Simulation summary

Formula  Space group  Case  Method  Remark  Result  lab value
Mg2ZnO3  P-3m1, #164  +2% biaxial strain in the (0001) plane, other dimensions held  WC  -  computed band gap 3.1 eV  -
KLaHf2O6  Amm2, #38  -  PBEsol  -  me* 0.62 m₀  -
YScInN3  I4mm, #107  -3% biaxial strain in the (100) plane  SCAN  -  strain energy Es 33.30 meV per atom; average in-plane stress (σxx + σyy)/2 (tensile > 0) -13.41 GPa  -
SnSi4C3Ge2  R3m  -  PBEsol  -  average DOS within approximately ±0.2 eV of the Fermi level 0.164 states/eV per atom  -
PbHfO3 (lead hafnate)  P4mm, #99  -  revTPSS  -  computed band gap 2.2 eV  PbHfO3 (perovskite, Pbam): band gap 3.4 eV (optical measurement)
HgZnPI  Pmm2, #25  -2% biaxial strain in the (001) plane  PBEsol  -  me* 0.14 m₀  -
TaCo4Al  P-3m1, #164  spins ferromagnetic  PBEsol  -  heat of formation -0.3 eV per atom  -
SrPbZr2O6  Pmm2  -  PBE+U  doubtful  me* 1.29 m₀  -
PtNiCu3  R3m  -  r²SCAN  -  magnetic moment per atom 0.1 Bohr magnetons per atom  -
HfMo3Te8  Pm, #6  -  vdW-DF-cx  doubtful: it includes the strain energy of another functional's geometry  heat of formation -0.3 eV per atom  -
InGa3Sb4  R3m, #160  -  r²SCAN  without LO-TO splitting  highest phonon wavenumber at q = 0 (without LO–TO splitting) 219 1/cm  -
VOBr (vanadium(III) oxybromide)  -  2D sheet, +1% biaxial strain in its plane  PBEsol  -  average DOS within approximately ±0.2 eV of the Fermi level 0.788 states/eV per atom; spin polarisation of the electronic states near the Fermi level 99.10 %; maximum local spin moment 1.489 μB; strain energy Es 2.115 meV per atom; mean in-plane 2D stress (positive = tensile) 1.596 N/m  -
CsTlClBr  P4mm  -  GW (G₀W₀@LDA)  -  computed smallest valence-to-conduction band gap at the same k-point 4.853 eV  -
NiB (nickel monoboride)  Cmcm, #63  +1.5% uniaxial strain along [001]  PBEsol  -  average DOS within approximately ±0.2 eV of the Fermi level 0.283 states/eV per atom; average vF 4.877 10⁵ m/s; strain energy Es 1.509 meV per atom; uniaxial stress (+ tensile, − compressive) 4.104 GPa  -
ZnGa6SiN8  Pm, #6  at 12 GPa  PBE0@PBE  -  computed band gap 4.3 eV  -
Sr2CaF6  Immm, #71  -  SevenNet-l3i5 (machine-learned potential)  -  frequency of the lowest Γ-point optical mode (negative values denote imaginary frequencies) 108.0 1/cm  -
Hf2ZrN2  R-3m, #166  -  PET-OMAD-S (machine-learned potential)  without LO-TO splitting  highest phonon wavenumber at q = 0 (without LO–TO splitting) 516 1/cm  -
CaBi2O4  Fd-3m  -  PBE  -  density 6.905 g/cc; average nearest-neighbor distance 2.338 Å; a 10.01 Å; minimum distance from Bi to any other atom 2.429 Å  -
Mg2Cd2S3Se  Cmmm, #65  -  PBE  -  incompressibility 71 GPa  -
Pb2FeNbO6  P4/mmm, #123  -  r²SCAN  doubtful: it includes the strain energy of another functional's geometry  heat of formation -1.9 eV per atom  -
Ga2AlP3  Cm, #8  -  PBEsol  -  computed smallest valence-to-conduction band gap at the same k-point 1.658 eV  -
LaY  R3m  -1.5% biaxial strain in the (0001) plane, other dimensions held  r2SCAN+rVV10  -  average DOS within approximately ±0.2 eV of the Fermi level 1.407 states/eV per atom  -
Y2TiAlO6  P4/mmm, #123  -  PBEsol  -  cell volume per atom 11 Å3/atom  -
WMoSe4  P-6m2, #187  +2.4% biaxial strain in the (0001) plane  PBE+D3(BJ)  -  frequency of the lowest Γ-point optical mode (negative values denote imaginary frequencies) 26.93 1/cm  -
W2Se3S  -  2D sheet, +2% biaxial strain in its plane  PBEsol  -  me* 0.31 m₀  -
Ag2AlGaTe4  I-4  -  PBEsol  -  me* 0.07 m₀  -
Na3AuO2  R-3c, #167  -  PBE  -  a 6.959 Å; cell parameter along the c axis 14.36 Å; density 4.929 g/cc; average nearest-neighbor distance 2.192 Å  -
smithsonite (zinc carbonate)  -  -  PBEsol+U  -  computed band gap 3.9 eV  -
Mo4SSe7  Cm, #8  at 2 GPa  LDA  -  computed band gap 0.5 eV  -
HfGeO4 (hafnium germanate)  P-4m2, #115  -  HSE06@PBE  -  computed band gap 2.3 eV  -
RhCu  P63/mmc, #194  -  PBEsol  doubtful  maximum local spin moment 0.000 μB  -
FeOsBi2I2  P2/m, #10  -  PBEsol  -  shortest bond length from Fe to its first coordination sphere 2.537 Å; longest Fe bond length in the first coordination shell 2.675 Å  -